Calculated properties

DFT-HSE06 run on BiSnSbSe4, freestanding sheet finished: theoretical smallest direct gap = 1.154 eV
WC run on Ta5Hf3N8 (Pmm2) finished: theoretical band gap = 0.00 eV
DFT-PBE run on silicon carbide (Pmm2) finished: volume = 10.7 Å³/atom; vs experiment: SiC (27-layer polytype, R3m): volume 10.34 Å³/atom (diffraction)
PET-OMat-S (machine-learned potential) run on PbGaTa6 (Pm-3) finished: energy of formation = 0.12 eV/atom
EAM (force field) run on Ni2Pt3Fe (Pmmm) finished: volume = 12.7 Å³/atom
r2SCAN+SOC run on ThPd2Ge2 (I4/mmm) finished: density of states within about 0.2 eV of the Fermi level = 0.415 states/eV per atom
DFT-PBE run on AgGaSTe (Aem2) finished: volume = 27.3 Å³/atom
SevenNet-l3i5 (machine-learned potential) run on In2GeSiO7 (Cm), -1% biaxial strain in the (010) plane finished: energy relative to the unstrained cell = 1.437 meV/atom, mean in-plane stress, positive in tension = -1.764 GPa